DFT results

DFT (PBEsol) run on ordered Ge2.5Si0.5N4 [I-4], -0.5% biaxial strain parallel to (001) finished: cell length a = 6.765 angstrom, unit-cell edge length c = 6.780 angstrom, density = 5.387 g cm⁻³, avg. NN distance rNN = 1.813 angstrom, shortest Si–X distance (X in the first shell) = 1.760 angstrom, longest Si bond length in the first coordination shell = 1.760 angstrom
DFT (r2SCAN) run on Ni2CoSi6 [Immm] finished: cell length a = 3.779 angstrom, length of lattice vector b = 5.334 angstrom, unit-cell edge length c = 11.34 angstrom, density = 5.008 g cm⁻³, avg. NN distance rNN = 2.301 angstrom, shortest Co–X distance (X in the first shell) = 2.293 angstrom
r2SCAN+D3(BJ) run on ReMo3S8 [Imm2], -1% biaxial strain parallel to (010) finished: density of states within about 0.4 eV of the Fermi energy = 0.237 states/eV per atom, total energy per atom referenced to zero strain = 2.679 meV atom⁻¹, avg. in-plane stress (+ = tension) = -2.335 GPa
PBE0 run on ordered Zn0.5Cd0.5Te [P-4m2], +2.4% biaxial strain parallel to (001) finished: theoretical Eg = 2.54 eV
DFT (PBEsol) run on Sn2SiGe3 [P3m1] (remark: doubtful) finished: density of states within about 0.2 eV of the Fermi energy = 0.042 states/eV per atom
DFT (PBE) run on GeSi2N4 [Pm], -2% biaxial strain in the (001) plane (remark: doubtful) finished: directionally averaged hole effective mass (harmonic mean) = 6.602 m_e, total energy per atom referenced to zero strain = 12.86 meV atom⁻¹
r2SCAN+rVV10 run on SnGeSeTe [Pmc21], +2% biaxial strain in the (100) plane finished: longest Se bond length in the first coordination shell = 2.774 angstrom, strain along the (100) plane normal = -0.958 %
WC run on InSc2 [P63/mmc], -3.6% biaxial strain parallel to (10-10) finished: density of states within about 0.2 eV of the Fermi energy = 1.318 states/eV per atom, total energy per atom referenced to zero strain = 25.71 meV atom⁻¹, avg. in-plane stress (+ = tension) = -5.433 GPa
PBE+U run on AgV4Ba5O15 [R-3m] finished: heat of formation = -2.69 eV per atom
r2SCAN+D3(BJ) run on trigonal elemental selenium, -1% biaxial strain parallel to (0001) finished: total energy per atom referenced to zero strain = 0.460 meV atom⁻¹, avg. in-plane stress (+ = tension) = -0.206 GPa
DFT (PBEsol) run on CoRhFe2 [Cmmm] finished: magnetic moment = 2.09 μB/atom
PET-OMat-S (machine-learned potential) run on SnZn2GeN4 [Pc], -1% strain applied along the [100] axis finished: total energy per atom referenced to zero strain = 1.036 meV atom⁻¹, axial stress under uniaxial loading (tensile positive) = -2.581 GPa
DFT (PBE) run on TaHf3S6Se2, 2D sheet finished: density of states within about 0.2 eV of the Fermi energy = 0.305 states/eV per atom
DFT (PBE) run on NiCo2Ag [I4/mmm] finished: density of states within about 0.2 eV of the Fermi energy = 1.340 states/eV per atom, average Fermi velocity = 2.528 10⁵ m/s, electron spin polarization in an energy window around EF = -76.72 %, largest on-site spin moment = 1.772 μ_B
hybrid DFT (HSE06) run on ScPb2TaO6 [Amm2] finished: theoretical Eg = 3.88 eV
MACE-MPA-0 (machine-learned potential) run on Ti3VO8 [Cm] (remark: without LO-TO splitting) finished: highest Γ-point phonon frequency = 725 cm⁻¹
DFT (PBEsol) run on NbW2RuO8 [Cmmm] finished: longest O bond length in the first coordination shell = 2.074 angstrom
PET-OMAD-S (machine-learned potential) run on ordered AlP0.5As0.5 [R3m], under 3 GPa finished: volume = 20.9 Å3/atom
DFT (PBE) run on MnVZr [Imma] finished: density of states within about 0.2 eV of the Fermi energy = 0.853 states/eV per atom
DFT (PBEsol) run on NbTaLi2O6 [Fm-3m] (remark: doubtful) finished: conduction-band effective mass = 0.39 m_e
rev-vdW-DF2 run on TaMoSn2S8 [Pmm2] (remark: doubtful: it relaxed to a cell whose proportions differ from the given one's by over 8%) finished: volume = 21.7 Å3/atom
MACE-MPA-0 (machine-learned potential) run on CsPbI2Br [Pmmm], started as P21/m finished: volume = 47.4 Å3/atom; vs expt.: CsPbI2Br (P21/m): volume = 48.16 Å³/atom (295 K, diffraction)
PET-OMat-S+D3(BJ) (machine-learned potential) run on Sn2V2S7Se [P3m1] finished: heat of formation = -0.64 eV per atom
DFT (PBEsol) run on ordered Ge1.5Si1.5N4 [R-3m] finished: cell length a = 5.633 angstrom, unit-cell edge length c = 13.88 angstrom, density = 5.412 g cm⁻³, avg. NN distance rNN = 1.884 angstrom, shortest Ge–X distance (X in the first shell) = 1.869 angstrom, longest Ge bond length in the first coordination shell = 1.962 angstrom